NaBi₃ (space group P6₃/mmc, No. 194), neutral Na-site vacancy, 24-atom cell / PBEsol / mean outward relaxation of the nearest neighbours around the defect: -0.047 angstrom / displacement d_max of the most displaced host atom: 0.048 angstrom
SrPbZrTiO6 (space group Pmm2) / MACE-MPA-0 (machine-learned potential) / mean atomic volume: 14.0 Å3/atom
NiClBr (space group R3m, No. 160), 2D slab, 2 layers / PBE+D3(BJ) / mean NN distance: 2.445 angstrom / thickness d from the bottommost to the topmost atom: 8.606 angstrom
ordered GeS₀.₅Se₁.₅ (space group C2, No. 5), As at the Se position (site 1 of 2), 8.33% As / PBE / net spin magnetic moment per cell: 1 Bohr magnetons / maximum spin magnetic moment on a single atom: 0.328 Bohr magnetons
γ-TiAl (space group P4/mmm), In substituting for Al, 1 in 16 / PBEsol / a-axis length: 2.802 angstrom / c lattice constant: 4.059 angstrom / average distance from the impurity site to the 12 nearest atoms: 2.881 angstrom / relative change in mean atomic volume: 1.018 %
ordered TiSnTe₁.₅S₀.₅Se₂, 2D slab / PBE (remark: doubtful: the cell and its end members may not have kept one structure) / alloy formation energy referenced to the corresponding TiSnS₂Se₂ and TiSnTe₂Se₂ sheets: -10.46 meV/atom
NbSiC₂ (space group P6₃mc, No. 186) / PET-MAD-S 1.6 (machine-learned potential) / mean atomic volume: 12.3 Å3/atom
hcp Ag (space group P63/mmc), (11-20) surface, 4.4 Å film / LDA (remark: doubtful: it includes the strain energy of another functional's geometry) / surface formation energy: 1.37 J m-2 [measured: Ag (Fm-3m): mean surface energy = 1.13 J/m² (solid-vapor)]
B2 TiRu (space group Pm3̄m, No. 221), neutral Ti-site vacancy, 32-atom cell / optB86b-vdW / average DOS within approximately ±0.4 eV of the Fermi level: 0.386 states/eV per atom
PtAs (112̄0) (space group P6₃/mmc, No. 194), 7.8 Å film / PBE (remark: doubtful) / average DOS within approximately ±0.4 eV of the Fermi level: 0.370 states/eV per atom
TiMo (100) (space group Cmmm, No. 65), 4.7 Å film / PBEsol / E_vac − E_F: 3.61 eV
SnSeS, 2D slab / PBE (remark: doubtful) / electron affinity χ: 5.18 eV
Ca₂As (100) (space group I4/mmm, No. 139), 9.2 Å film / PBE / E_vac − E_F: 2.54 eV
chalcopyrite MgSiAs2 (space group I-42d), (110) surface, 4.2 Å film / HSEsol / computed electronic band gap: 1.79 eV [measured: bulk MgSiAs2 (I-42d): optical gap = 1.83 eV (at an unstated temperature)]
CaZrNP (space group R3m, No. 160) / PBE / a-axis length: 3.532 angstrom / c lattice constant: 18.84 angstrom / ρ_calc: 4.314 g/cm³ / mean NN distance: 2.466 angstrom / shortest interatomic distance d_min: 2.311 angstrom
ordered Zn₀.₂₅Cd₀.₇₅Te (space group P4̄3m, No. 215) / LDA (remark: doubtful) / ε(0): 12.2